{"formula": "ZrPtS2Se2", "case": "2D sheet, uniaxial strain of +3% parallel to the shortest primitive vector", "xc": "GGA-PBEsol", "effective mass of electrons [m_0]": 0.43}
{"formula": "tetragonal SiWO5", "sg": "No. 107", "case": "at 15 GPa", "xc": "HSE06@PBE", "calculated minimum vertical band gap [eV]": 3.841}
{"formula": "monoclinic Pb2WO5", "sg": "No. 12", "xc": "GGA-PBEsol", "lattice parameter along the a axis [Å]": 14.17, "length of lattice vector b [Å]": 5.812, "lattice parameter c [Å]": 7.338, "theoretical density [g cm⁻³]": 8.086, "mean nearest-neighbour (NN) spacing [Å]": 1.986, "β angle of the conventional unit cell [°]": 112.7, "measured": "a = 14.213, b = 5.801, c = 7.348 Å (single crystal, 297 K, single-crystal X-ray diffraction, on the paper's own axes)"}
{"formula": "K5NaSe3", "sg": "P-62m", "case": "on the lattice of Rb5NaSe3", "xc": "HSE06@PBE", "calculated energy band gap [eV]": 1.81}
{"formula": "tetragonal TiPdZn2", "sg": "No. 123", "xc": "GGA-PBE", "density of electronic states g(E) within roughly 0.2 eV on either side of the Fermi level [states/eV per atom]": 0.808, "average band velocity magnitude at EF [10⁵ m/s]": 3.450}
{"formula": "trigonal Li2PbMgP2O8", "sg": "No. 147", "xc": "CHGNet 0.3.0 (machine-learned potential)", "cell volume per atom [Å3/atom]": 11.2}
{"formula": "NaCuInGaO4", "sg": "P3m1", "xc": "SevenNet-0 (machine-learned potential)", "remark": "without LO-TO splitting", "top zone-centre optical mode [1/cm]": 693}
{"formula": "orthorhombic AgLiTa2S6", "sg": "No. 65", "case": "at 3 GPa", "xc": "revTPSS", "density of electronic states g(E) within roughly 0.2 eV on either side of the Fermi level [states/eV per atom]": 0.197}
{"formula": "monoclinic Ga3Nb3N8", "sg": "No. 6", "case": "biaxial ε∥ = +1%, (100) plane", "xc": "GGA-PBE", "longest Ga–X distance (X = first-shell neighbor) [Å]": 2.004, "lattice strain perpendicular to the (100) planes [%]": -1.006}
{"formula": "cubic Ca (calcium)", "sg": "No. 229", "xc": "PBE+D3", "cell volume per atom [Å3/atom]": 44.2, "measured": "Ca (Fm-3m): volume 43.34 Å³/atom (diffraction)"}
{"formula": "tetragonal BaNiHfO4", "sg": "No. 107", "xc": "GGA-PBEsol", "theoretical density [g cm⁻³]": 8.064, "mean nearest-neighbour (NN) spacing [Å]": 2.056, "lattice parameter along the a axis [Å]": 3.698, "lattice parameter c [Å]": 13.21, "⟨dNN⟩ (Ni site, 4-fold coordination) [Å]": 1.868}
{"formula": "cubic Ni2InSn", "sg": "No. 225", "case": "biaxial ε∥ = -1%, (001) plane", "xc": "vdW-DF-cx", "cell volume per atom [Å3/atom]": 15.2}
{"formula": "tetragonal SbNbS4", "sg": "No. 82", "xc": "r2SCAN+D3(BJ)", "cell volume per atom [Å3/atom]": 28.1}
{"formula": "orthorhombic TiTaSi2", "sg": "No. 25", "xc": "GGA-PBE", "density of electronic states g(E) within roughly 0.2 eV on either side of the Fermi level [states/eV per atom]": 0.411, "average band velocity magnitude at EF [10⁵ m/s]": 6.150}
{"formula": "HfWO5", "sg": "I4mm", "case": "at 20 GPa", "xc": "SevenNet-0 (machine-learned potential)", "cell volume per atom [Å3/atom]": 15.0}
{"formula": "Ag2ZnSiSe4", "sg": "I-4", "xc": "GGA-PBEsol", "remark": "doubtful", "mean high-frequency relative permittivity": 8.769, "n_avg (long-wavelength limit, mean over directions)": 2.961}
{"formula": "hexagonal MoRu", "sg": "No. 187", "case": "(0001) biaxial strain, ε∥ = +1.6%, ε⊥ = 0", "xc": "GGA-PBEsol", "remark": "without LO-TO splitting", "top zone-centre optical mode [1/cm]": 144}
{"formula": "orthorhombic AuAg2Pd2", "sg": "No. 41", "xc": "GGA-PBEsol", "cell volume per atom [Å3/atom]": 17.5}
{"formula": "low quartz (silica)", "xc": "GGA-PBEsol", "total energy with respect to the Imma structure [meV/atom]": -5.00}
{"formula": "cubic Na2InScF6", "sg": "No. 225", "xc": "PET-MAD-S 1.6 (machine-learned potential)", "cell volume per atom [Å3/atom]": 18.0}
{"formula": "trigonal In5AlP6", "sg": "No. 156", "xc": "PBE+D3(BJ)", "calculated minimum vertical band gap [eV]": 0.766}
{"formula": "hexagonal TaN (tantalum nitride)", "sg": "No. 194", "xc": "GGA-PBEsol", "remark": "without LO-TO splitting", "top zone-centre optical mode [1/cm]": 673}
{"formula": "ordered In0.75Ga0.25S", "case": "2D sheet, both in-plane lattice constants changed by +1%", "xc": "GGA-PBEsol", "ΔE vs. the undeformed cell [meV/atom]": 1.163, "avg. in-plane σ2D (tension > 0) [N/m]": 0.838}
{"formula": "rhombohedral Sc2O3 (scandium oxide)", "sg": "No. 166", "case": "at the lattice parameters of V2O3", "xc": "PET-OMAD-S (machine-learned potential)", "c11 [GPa]": 73.33, "c12 [GPa]": 2.98, "c13 [GPa]": -7.81, "c33 [GPa]": 25.72, "c44 [GPa]": -10.93}